DFT results

Within r2SCAN+rVV10, CoC2N2S2 (C2/m) (remark: without LO-TO splitting) is found to have an ω_max(Γ) of 2172 cm^-1.
hexagonal Ti₄ZnInN₂ (P6̄m2, No. 187) (-3% strain along [11̄00], no Poisson relaxation) was studied in DFT-HSE06 (remark: without LO-TO splitting), where its ω_max(Γ) equals 651 cm^-1.
Within DFT-r2SCAN, cubic Ag₃NbSe₄ (P4̄3m, No. 215) (remark: without LO-TO splitting) is found to have an ω_max(Γ) of 282 cm^-1.
Within DFT-r2SCAN, trigonal RbMgSbI₆ (P312, No. 149) (at a pressure of 4 GPa) (remark: without LO-TO splitting) is found to have an ω_max(Γ) of 246 cm^-1.
Within DFT-HSE06, cubic Mn₂GaGe (Fm3̄m, No. 225) (remark: without LO-TO splitting) is found to have an ω_max(Γ) of 156 cm^-1.
Within SevenNet-l3i5 (machine-learned potential), GeTl2Se2O8 (R-3m) (remark: without LO-TO splitting) is found to have an ω_max(Γ) of 893 cm^-1.
orthorhombic CsHO (Cmc2₁, No. 36) was studied in DFT-r2SCAN (remark: without LO-TO splitting), where its ω_max(Γ) equals 3621 cm^-1.
alpha-nitrogen (N) was studied in SevenNet-0+D3(BJ) (machine-learned potential) (remark: without LO-TO splitting), where its ω_max(Γ) equals 2424 cm^-1. Experiment gives it a highest zone-centre phonon of 2328 cm⁻¹ (Raman).
Within DFT-PBEsol, orthorhombic TiPdAu₂ (Pmmn, No. 59) (remark: without LO-TO splitting) is found to have an ω_max(Γ) of 221 cm^-1.
Within DFT-PBEsol, rhombohedral Zr₂VIn₃ (R3̄m, No. 166) (at the lattice parameters of Zr₂VAl₃) (remark: without LO-TO splitting) is found to have an ω_max(Γ) of 427 cm^-1.
Within HSE12s, monoclinic RbTlCuAuI₄ (C2, No. 5) (remark: without LO-TO splitting) is found to have an ω_max(Γ) of 237 cm^-1.
tetragonal LaCuNiP₂ (I4̄m2, No. 119) was studied in DFT-PBEsol (remark: without LO-TO splitting), where its ω_max(Γ) equals 315 cm^-1.